crystal, space group, system, method, result, measured
chalcopyrite NaPN2, I-42d, -, G0W0@r2SCAN, calculated least direct gap by G0W0 with spin-orbit coupling 7.25 eV; calculated excess of the least direct gap over the band gap by G0W0 with spin-orbit coupling 0.16 eV, -
ScInTe3, Cmc21, (010) surface, r2SCAN+rVV10, ionization potential 5.64 eV, -
orthorhombic Lu2Te3, Fddd, -, HSEsol, calculated least direct gap 1.01 eV; calculated band gap with spin-orbit coupling 0.64 eV; density 7.56 g/cm³; energy above competing phases -128 meV/atom, "density = 7.8 g/cm³ (orthorhombic, 298 K)"
chalcopyrite MgSnP2, -, "carriers: holes, per-atom: 0.05", PBEsol, superconducting temperature with 0.05 holes per atom 0.0 K; superconducting temperature by anisotropic theory with 0.05 holes per atom 0.0 K; electron-phonon coupling λ with 0.05 holes per atom 0.29; logarithmic mean energy of the phonons that couple with 0.05 holes per atom 12.9 meV, -
monoclinic ordered Ba0.2Sr0.8O(201) slab, C2/m, -, r²SCAN, surface energy 0.74 J/m², -
cubic V2SiO4, Fd-3m, -, "r2SCAN+U with the gap of HSE06, with independent particles", film's extinction coefficient k at 248 nm 0.53; film's refractive index n at 248 nm 2.21, -
orthorhombic HfFe2Si2(001) slab, Pbcm, -, r²SCAN, work function 4.35 eV, -
In2SbAs, I-42d, -, HSE06, calculated least direct gap 0.32 eV, "InAs0.50Sb0.50 (alloy, zinc blende, F-43m): band gap = 0.11 eV (film, 5 K, magneto-infrared transmission)"
hexagonal CaNb6Sn6, P6/mmm, -, "Meep, on r2SCAN+rVV10", wire-grid extinction ratio at 365 nm 31.4 dB; wire-grid transmittance at 365 nm 65 %, -
chalcopyrite ZnSiAs2, I-42d, -, "AMSET without the carriers' screening of phonons (r2SCAN's bands fitted to HSE06's, with spin-orbit coupling)", mobility of electrons at 300 K by AMSET 543 cm²/(V s); peak power factor with electrons at 300 K by AMSET 34.8 μW/(cm K²); Seebeck coefficient with 10¹⁹ electrons per cm³ at 300 K by AMSET -280 μV/K; peak figure of merit with electrons at 300 K for an assumed lattice 0.66; mobility of electrons at 300 K by AMSET along the second-best axis 624 cm²/(V s); rate at which polar phonons scatter electrons in the pure crystal at 300 K 8.6 per ps, "electron mobility = 40 cm²/(V s) (1e+09 carriers per cm³, 298 K, n-type, non-stoichiometric)"
rhombohedral Sr3CaIrO6(11-20) slab, R-3c, -, r²SCAN, surface energy 0.97 J/m², -
Mg2Rh4GaGe, P4/mmm, -, r²SCAN, density 9.04 g/cm³; energy above competing phases -15 meV/atom; cohesive energy 4.70 eV/atom; states at Fermi level 0.19 per eV per atom, -
Cd5OS4, I-4, (120) surface, r²SCAN, ionization potential 6.18 eV, -
Cd3ZnS4, P-43m, -, HSEsol, volume 23.2 Å³ per atom, -
orthorhombic Hf4CuSi3, Pmm2, -, r²SCAN, energy of formation -0.72 eV per atom, -
cubic Ba3Bi5O12, Ia-3d, -, "Meep, on r2SCAN", wire-grid extinction ratio at 248 nm 11.4 dB; wire-grid transmittance at 248 nm 63 %, -
trigonal Li2PbF6, P-31m, -, PBE0, static permittivity 8.0, -
cubic SrCl2(111) slab, -, -, r2SCAN+rVV10, surface energy 0.31 J/m², -
tetragonal Zn3BeS4, I-42m, -, B3LYP, calculated least direct gap 4.04 eV; density 3.63 g/cm³; energy above competing phases 18 meV/atom, -
beta-Ti3Au, -, -, r²SCAN, root-mean-square Fermi velocity 2.19 10⁵ m/s; plasma frequency along a 2.56 eV; plasma frequency along b 2.56 eV; plasma frequency along c 2.56 eV, -
orthorhombic Ca2NiPd2, Cmce, -, r²SCAN, volume 20.1 Å³ per atom, -
orthorhombic Cd2ZnSe3, Imm2, -, HSEsol, volume 25.9 Å³ per atom, -
monoclinic SrCdIn, C2/m, -, r²SCAN, density 5.95 g/cm³; energy above competing phases 10 meV/atom; cohesive energy 2.27 eV/atom; states at Fermi level 0.41 per eV per atom, -
orthorhombic MgSn2O5, Cmcm, -, r2SCAN+rVV10, calculated band gap 2.63 eV, -
ZrSnSe4, Imm2, -, r2SCAN+rVV10, lattice thermal conductivity in its best direction at 300 K by the Boltzmann equation in r2SCAN 5.25 W/(m K), -
SrLaZnRuO6, Pc, -, r²SCAN, density 6.56 g/cm³; energy above competing phases -12 meV/atom; cohesive energy 5.43 eV/atom, -
cubic TiV2O4, Fd-3m, temperature: 300, Boltzmann equation in PBEsol, "mean width of the phonons, as a share of their frequency, at 300 K by the Boltzmann equation in PBEsol 6.09 %; share of the lattice thermal conductivity that is tunnelling between modes at 300 K by the Boltzmann equation in PBEsol 24.38 %", -
orthorhombic Mg6Pd(111) slab, Cmcm, -, r²SCAN, work function 3.77 eV, -
tetragonal ordered Mg0.8Zn0.2Se, I-4, -, r2SCAN+rVV10, net moment 0.00 μB per atom, -
orthorhombic Sc2BiTe, Pbcm, -, "the Boltzmann equation for a metal (r2SCAN, scaled by Ziman's formula, with PBEsol's spin-orbit correction)", "phonon-limited resistivity at 77 K by Ziman's formula in r2SCAN, with any correction for spin-orbit coupling 4.45 μΩ cm", -
full-Heusler Fe2TiSi, -, "temperature: 300, mass of: Si, mass: 18.0", "Boltzmann equation in r2SCAN, with Si's mass set to 18", "mean lattice thermal conductivity at 300 K by the Boltzmann equation in r2SCAN, with one element's mass changed 58.16 W/(m K); lattice thermal conductivity in its best direction at 300 K by the Boltzmann equation in r2SCAN, with one element's mass changed 58.16 W/(m K); lattice thermal conductivity in its worst direction at 300 K by the Boltzmann equation in r2SCAN, with one element's mass changed 58.16 W/(m K); ratio of the best direction's lattice thermal conductivity to the worst's at 300 K by the Boltzmann equation in r2SCAN, with one element's mass changed 1.00; mean lattice thermal conductivity with one isotope of each element at 300 K by the Boltzmann equation in r2SCAN, with one element's mass changed 64.76 W/(m K); mean width of the phonons, as a share of their frequency, at 300 K by the Boltzmann equation in r2SCAN, with one element's mass changed 0.25 %", -
cubic GdPt3, Pm-3m, -, r²SCAN, net moment 0.00 μB per atom, -